DFT results

CaPtSi (Pnma, no. 62); GGA-PBEsol; volume 18.2 Å³/atom
Cd2ZnSSe2 (Cmc21, no. 36); HSE; volume 25.7 Å³/atom
CaMg2InO (P4/mmm, no. 123); SevenNet-0 (machine-learned potential); volume 19.5 Å³/atom
Hf2ZrTiN4 (R-3m); r²SCAN+rVV10; volume 11.2 Å³/atom
HfIrSn (Pnma, no. 62); GGA-PBEsol; volume 18.9 Å³/atom
YBiO4 (I41/amd, no. 141); HSE; volume 15.5 Å³/atom
Co4NiPt4Cu (Cm); r²SCAN; volume 12.9 Å³/atom
Pt3Au (P4/mmm, no. 123); r²SCAN; volume 15.9 Å³/atom
Rh4Ni3Ge (I4/mmm, no. 139); PET-OMat-S (machine-learned potential); volume 12.9 Å³/atom
NaSc2NbN4 (Fmm2); r²SCAN+D3(BJ); volume 11.4 Å³/atom
HfAuAl (P-62m, no. 189); r²SCAN+D3(BJ)-ATM; volume 18.0 Å³/atom
InGaAl2BSb5 (Cm, no. 8); PET-MAD-S 1.6 (machine-learned potential); volume 27.7 Å³/atom
Fr3Cu2AgSb2 (C2/m, no. 12); PET-MAD-S 1.6 (machine-learned potential); volume 36.6 Å³/atom
HfZrPt2GaBi (I-4); r²SCAN; volume 21.2 Å³/atom
CsLiCu2Br4 (I222, no. 23); GGA-PBEsol; volume 30.9 Å³/atom
FrRbMnF6 (F-43m, no. 216); GGA-PBEsol; volume 19.2 Å³/atom
Mo2P3 (C2/m, no. 12); HSE; volume 15.1 Å³/atom
TlAuI6 (C2/m, no. 12); GGA-PBEsol; volume 38.3 Å³/atom
LuCuZnAs2 (P3m1, no. 156); GGA-PBEsol; volume 18.4 Å³/atom
SrAgBi (F-43m, no. 216); AM05; volume 30.0 Å³/atom; vs lab value: SrAgBi (P63/mmc): volume = 29.10 Å³/atom (diffraction)
HfZr3Ti4As4 (Amm2); PET-OMAD-S (machine-learned potential); volume 17.1 Å³/atom
Ag4Sn (I4/m); HSE; volume 18.8 Å³/atom
NiIn4Ag (P4/mmm, no. 123); r²SCAN; volume 20.6 Å³/atom
MgYPd5AsP (P4mm, no. 99); WC; volume 16.2 Å³/atom